{"compound": "Tb6Ni2Pb", "space_group": "Immm", "system": "interstitial H", "method": "r2SCAN meta-GGA", "remark": "4f moments left out", "H binding energy (one added atom) [eV]": 0.79, "relaxation volume Ω_rel of an interstitial hydrogen atom [Å3]": -0.8, "ΔM_tot of the cell on adding one H atom [μ_B]": 0.00}
{"compound": "TiFeRuSi", "space_group": "F-43m", "system": "(110) surface, no spin", "method": "r2SCAN meta-GGA", "specific surface energy [J m⁻²]": 2.8}
{"compound": "(101)-oriented anatase titanium dioxide surface", "method": "r2SCAN meta-GGA", "IP [eV]": 7.7, "expt.": "ionisation energy 8.07 eV ((101) face, photoelectron spectroscopy)"}
{"compound": "CaSrO2", "space_group": "R-3m, rhombohedral", "method": "r²SCAN+rVV10", "net magnetic moment μ [μB per atom]": 0.0}
{"compound": "Ir2ThB2C", "space_group": "I4/mmm, tetragonal", "system": "H_i center", "method": "r2SCAN meta-GGA", "H binding energy (one added atom) [eV]": -0.88, "relaxation volume Ω_rel of an interstitial hydrogen atom [Å3]": 2.5, "ΔM_tot of the cell on adding one H atom [μ_B]": 0.00}
{"compound": "AuNb5Sb2", "space_group": "P-4m2, tetragonal", "method": "DFT (PBEsol)", "net magnetic moment μ [μB per atom]": 0.0}
{"compound": "Se-doped Al48N48 under +1% strain", "method": "HSE (32% exact exchange) with Kumagai-Oba charge correction", "depth of E(+/−) [eV]": 0.360, "effective Hubbard U of the defect [eV]": 0.445, "E_opt [eV]": 1.25}
{"compound": "AuTh2Ge3", "space_group": "Imm2, orthorhombic", "method": "r²SCAN+rVV10", "E_f [eV per atom]": -0.7}